compound, symmetry, case, functional, remark, result, experimental value
HfZrTaNbSn₂, #39, -, DFT-PBEsol, -, density of states within about 0.4 eV of the Fermi energy 0.581 states/eV per atom; relative energy vs. C2 ordering 0.530 meV/atom, -
Pd3NiAu2, P4/mmm, spins alternating (001) planes, DFT-r2SCAN, -, calculated band gap 0.0 eV, -
TiNi₇, #187, -, DFT-r2SCAN, doubtful, bulk modulus K 211 GPa, -
PtNi₂Te₃Se₃, #146, on the lattice of PtPd2Te3Se3, TM, -, density of states within about 0.2 eV of the Fermi energy 0.442 states/eV per atom, -
CaAgAs, #186, -, DFT-r2SCAN, -, atomic volume 22 Å3/atom, CaAgAs (P-62m): volume 21.32 Å³/atom (diffraction)
SrLa₂TaO₆, #148, -, DFT-r2SCAN, -, atomic volume 15 Å3/atom, -
Sn₅S₆Te₄, #156, +0.8% biaxial strain in the (0001) plane, r2SCAN+D3(BJ), -, atomic volume 27 Å3/atom, -
TiCo₂Sn, #123, -1% biaxial strain in the (001) plane, DFT-r2SCAN, -, unit-cell parameter a 3.067 Å; length of lattice vector c 5.987 Å; ρ 8.390 g/cm3; ⟨dNN⟩ 2.603 Å; minimum first-shell distance around Ti 2.569 Å; distance from titanium to the furthest atom in its first coordination sphere 2.569 Å, "unstrained TiCo2Sn (AlCu2Mn type, Fm-3m): density 8.49 g/cm³ (X-ray density)"
Ca₂Ir₄LiSi₃, #115, -, vdW-DF3-opt2, -, calculated band gap 0.0 eV, -
BaTa₄C₆, #123, +2% uniaxial strain along [110], r2SCAN+rVV10, -, density of states within about 0.4 eV of the Fermi energy 0.487 states/eV per atom, -
CaLa₂TiP₄, #10, -, vdW-DF-cx, -, calculated band gap 0.0 eV, -
Co2PtAl4, Imm2, -, DFT-HSE06, doubtful: it includes the strain energy of another functional's geometry, formation enthalpy -0.3 eV/atom, -
C₂N₂Se₃, #62, -, rVV10, -, atomic volume 21 Å3/atom, volume 21.99 Å³/atom (diffraction)
Mn₃Ir₂PdNi₆, #25, -, HSEsol, -, density of states within about 0.4 eV of the Fermi energy 0.439 states/eV per atom; spin polarisation of the electronic states near the Fermi level -4.50 %; max. atomic spin moment ms 3.946 Bohr magnetons, -
Ba₄CaTe₅, #166, -, DFT-HSE06, -, "calculated direct gap Eg,dir 2.792 eV", -
MgYPd₄SnPb, #12, at 5 GPa, DFT-r2SCAN, -, calculated band gap 0.0 eV, -